When WZrS2Te2 [P3m1] is calculated with rVV10, the energy of formation is -0.69 eV per atom.
When HfRuNiSi2 [I-4m2] is calculated with SCAN (remark: doubtful: it includes the strain energy of another functional's geometry), the energy of formation is -0.75 eV per atom.
We ran WC on WIr3O8 [R-3] and found that its density of states within about 0.4 eV of the Fermi level is 0.320 states/eV per atom.
We ran PBE on Y2HfSiO7 [Cm] and found that its mean electron mass is 0.50 electron masses.
When MgCuZn4O6 [P3m1] is calculated with PBE (remark: doubtful), the density of states within about 0.4 eV of the Fermi level is 0.247 states/eV per atom and the spin polarisation near the Fermi level is -31.63 %.
We ran CHGNet 0.3.0 (machine-learned potential) on Cd5HgSe3Te3 [Cm] (+0.5% uniaxial strain along [100]) and found that its volume is 33.2 Å³ per atom.
When Ti2HfCN2 [Imm2] (+1% uniaxial strain along [100], other dimensions held) is calculated with PBEsol, the density of states within about 0.2 eV of the Fermi level is 0.364 states/eV per atom, the energy relative to the unstrained cell is 1.574 meV/atom and the uniaxial stress, positive in tension is 5.007 GPa.
We ran HSE06 on BaSrHfSnO6 [Pmmm] and found that its calculated band gap is 4.77 eV.
We ran PET-MAD-S 1.6 (machine-learned potential) on TlGaAlP3 [Imm2] and found that its bulk modulus is 73 GPa.
We ran PBEsol on ordered NiGe0.5Si0.5 [P2_1/m] (-0.8% biaxial strain in the (100) plane) and found that its longest distance from Ge to its first shell of neighbours is 2.775 Å and its strain normal to the (100) plane is 0.899 %.
When rhombohedral nickel subsulfide (-0.8% uniaxial strain along [11-20]) is calculated with PBEsol, the density of states within about 0.2 eV of the Fermi level is 0.385 states/eV per atom, the energy relative to the unstrained cell is 0.433 meV/atom and the uniaxial stress, positive in tension is -1.290 GPa.
Experiment gives unstrained Li3N (P6/mmm) a volume of 11.36 Å³/atom (diffraction). We ran PET-OMAD-S+D3(BJ) (machine-learned potential) on Li3N [P6/mmm] (+1% biaxial strain in the (0001) plane) and found that its volume is 10.4 Å³ per atom.